Crystal  Symmetry  System  experiment  Method  Remark  Result
cubic Cs2MoNaF6  Fm-3m, No. 225  +2.4% (111) biaxial strain  -  r2SCAN meta-GGA  -  lowest ω_opt(Γ) (< 0 if imaginary) 68.87 1/cm
trigonal InGaAl2P4  P3m1, No. 156  -  -  DFT-LDA  -  ΔHf -0.4 eV/atom
trigonal MgBeO2  P3m1, No. 156  uniaxial [1-100] strain of +0.5%  -  GW (G₀W₀@PBE)  -  calculated Eg (direct) 6.986 eV
L12 Ni3Mn  Pm-3m, No. 221  -  ordered moment 3.18 μB (for Mn, ordered alloy, average Mn moment)  DFT (PBEsol)  -  density of states within about 0.2 eV of the Fermi energy 1.149 states/eV per atom; mean Fermi velocity ⟨vF⟩ 2.380 10⁵ m/s; spin polarisation near the Fermi level 12.45 %; max. atomic spin moment ms 3.067 μ_B
orthorhombic BaPbSn2O6  Amm2, No. 38  -4.5% (100) biaxial strain  -  HSE06@PBE  -  calculated Eg (direct) 4.172 eV
rhombohedral NaTaO3  R3c, No. 161  -  NaTaO3 (orthorhombic perovskite, Pnma): band gap 4.0 eV  HSEsol  -  calculated energy gap 4.3 eV
10H-SiC  P3m1, No. 156  -  SiC (phase not stated): electron mass 0.6 m_e (mean value)  r2SCAN meta-GGA  -  effective mass of electrons 0.47 mₑ
La2FeAlO6  R-3  -  -  DFT (PBE)  -  net magnetic moment μ 0.5 μ_B/atom
monoclinic NbTi3O8  Cm, No. 8  -  -  DFT (PBEsol)  -  ΔHf -3.0 eV/atom
cubic MgHfAgTl  F-43m, No. 216  -  -  DFT-LDA  -  ΔHf 0.0 eV/atom
hexagonal TaWCo6  P-6m2, No. 187  FM spin arrangement  -  DFT (PBE)  -  mean atomic volume 12 Å3/atom
Sc2AlN3  Immm  -1.5% biaxial strain in the (001) plane  -  DFT (PBEsol)  -  E_strained − E_unstrained 7.747 meV atom⁻¹; mean biaxial stress (tension positive) -7.985 GPa
MgCd2S3  Imm2  -  -  PBEsol+D3(BJ)  -  direction-averaged hole mass mh (harmonic mean) 0.435 mₑ
monoclinic BaTi2O5  C2/m, No. 12  -  BaTi2O5 (C2): band gap 3.4 eV (single crystal, optical absorption edge)  DFT (PBEsol)  -  calculated energy gap 1.9 eV
orthorhombic Sc2HfNbAg4  Pmm2, No. 25  -  -  PET-OMat-S (machine-learned potential)  -  lowest ω_opt(Γ) (< 0 if imaginary) 41.89 1/cm
Mn2NiS2Se  P3m1  +1% biaxial strain in the (11-20) plane  -  DFT (PBEsol)  doubtful  net magnetic moment μ 1.2 μ_B/atom
rock-salt GaN  -  -  -  DFT (PBE)  -  energy relative to wurtzite 479.3 meV atom⁻¹
orthorhombic BaSrTi2O6  Amm2, No. 38  -  -  DFT (PBE)  -  unit-cell parameter a 7.918 Å; lattice constant b 5.692 Å; c lattice constant 5.727 Å; crystal density 5.362 g/cm3; ⟨dNN⟩ 2.062 Å; shortest Ba–neighbor distance in the first coordination shell 2.777 Å
ZrSiC2  R3m  +1.6% uniaxial strain along [0001]  -  DFT (PBEsol)  doubtful  mean electronic dielectric constant ε∞ 15.07; isotropically averaged refractive index n(λ → ∞) 3.882
trigonal Zr10Pb7  P-31m, No. 162  -  -  DFT (PBEsol)  -  ΔHf -0.3 eV/atom
YScAlN3  Cm  +3% uniaxial strain along [010]  -  r2SCAN meta-GGA  doubtful  effective mass of electrons 0.33 mₑ
SiSn  Cm  +1% biaxial strain in the (010) plane  -  PET-OMAD-S (machine-learned potential)  -  E_strained − E_unstrained 1.624 meV atom⁻¹; mean biaxial stress (tension positive) 1.001 GPa
Al2SeS  -  isolated sheet, +1.5% equibiaxial in-plane strain  -  HSE06 hybrid DFT  -  conduction band minimum below the vacuum level 3.8 eV
NiWO4  P2/c  -  ordered moment 2.25 μB (single crystal, for Ni, single-crystal neutron diffraction)  mBJ  -  max. atomic spin moment ms 1.797 μ_B
tetragonal TiPd2Zn  P4/mmm, No. 123  +2% (001) biaxial strain  -  DFT (PBEsol)  -  unit-cell parameter a 3.284 Å; c lattice constant 5.524 Å; crystal density 9.088 g/cm3; ⟨dNN⟩ 2.701 Å; shortest Zn–neighbor distance in the first coordination shell 2.700 Å; longest Zn bond length in the first coordination shell 2.762 Å
GeSi6C7  I-4m2  on the lattice of SnSi6C7  -  GFN1-xTB (tight binding)  -  calculated energy gap 2.0 eV
tetragonal Ba2LaCu3O6  P4/mmm, No. 123  -  -  DFT (PBEsol)  doubtful  density of states within about 0.4 eV of the Fermi energy 0.273 states/eV per atom
LiPt7  Fm-3m  +1.6% uniaxial strain along [110], other dimensions held  -  PET-OMat-S (machine-learned potential)  -  E_strained − E_unstrained 3.505 meV atom⁻¹; uniaxial stress (+ tensile, − compressive) 4.521 GPa
orthorhombic SiGe  Pmma, No. 51  +3.6% axial strain along [001] at fixed cross-section  -  DFT (PBEsol)  -  E_strained − E_unstrained 11.46 meV atom⁻¹; uniaxial stress (+ tensile, − compressive) 4.683 GPa
C15 TaV2  Fd-3m, No. 227  -  -  MACE-MPA-0 (machine-learned potential)  -  ΔHf -0.1 eV/atom
zircon-type ZrSiO4  -  -  -  DFT (PBEsol)  -  effective mass of electrons 3.07 mₑ
monoclinic GeSi5N8  Pm, No. 6  +2% (001) biaxial strain  -  DFT (PBEsol)  -  longest Ge bond length in the first coordination shell 1.848 Å; relative change in the (001) interplanar spacing -1.506 %